First-principles data

compound & space group & case & expt. & method & remark & result \\
\hline
Ir4Cu & I4/m & - & - & r2SCAN+rVV10 & - & near-Fermi-level density of states (DOS, window half-width ≈ 0.4 eV) 0.881 states/eV per atom \\
Nb$_{3}$Ru & Cmcm & - & - & DFT (PBEsol) & - & near-Fermi-level density of states (DOS, window half-width ≈ 0.2 eV) 0.608 states/eV per atom \\
Br$_{4}$HK$_{5}$ & I4/mmm & Cs$_{\mathrm{K}}$ (next to 6 Br), 1 out of 15 & - & hybrid DFT (HSE06) & - & calculated largest energy gap near the Fermi level 4.096 eV; calculated energy gap between occupied and unoccupied states 4.096 eV \\
NiV(101) slab & P4/nmm & thickness t = 10.3 Å & - & WC & - & calculated E$_{gap}$ 0.0 eV \\
MgPd3O6 & Cmmm & Li substituting for Mg, 1 in 4 & - & Hartree-Fock & doubtful & total spin moment m$_{s}$ of the cell 1 μ_B; maximum atom-resolved spin moment 0.441 μ_B \\
CdSe & Pmmn & (100) surface, 4.3 Å film & CdSe (P63mc): ionisation energy = 6.62 eV (photoemission) & DFT (PBEsol) & - & ionisation energy 5.9 eV \\
AgF$_{6}$PdRb$_{2}$ & I4/mmm & neutral Vac$_{\mathrm{F}}$ (site 2 of 2), 30-atom host supercell, chemical potentials taken from the elemental phases & - & hybrid DFT (HSE06) & doubtful: it includes the strain energy of another functional's geometry & E$_{f}$ 1.6 eV \\
ordered Hg$_{0.5}$Mg$_{0.5}$Te(11$\bar{2}$0) slab & R3m & thickness t = 9.2 Å & - & DFT (r2SCAN) & - & average nearest-neighbour interatomic distance 2.762 Å; film thickness measured between the outermost atomic centers 7.554 Å; closest atom–atom distance 2.743 Å \\
HfS$_{8}$Sn$_{2}$Ta & C2/m & - & - & r2SCAN+D3(BJ) & - & near-Fermi-level density of states (DOS, window half-width ≈ 0.4 eV) 0.220 states/eV per atom \\
AgCa$_{2}$(100) slab & I4/mmm & thickness t = 5.5 Å & - & HISS & - & calculated E$_{gap}$ 0.0 eV \\
Ge$_{6}$Ni$_{5}$Ti$_{5}$ & Pm & neutral Ti$_{\mathrm{Ni}}$ (site 4 of 4), 32 atoms per supercell & - & hybrid DFT (HSE06) & - & near-Fermi-level density of states (DOS, window half-width ≈ 0.4 eV) 0.470 states/eV per atom \\
AlCoFeNi & F$\bar{4}$3m & - & - & PBEsol+DMFT & - & largest screened d-shell local moment in the paramagnetic phase 2.455 μ_B; max. instantaneous d moment 2.683 μ_B \\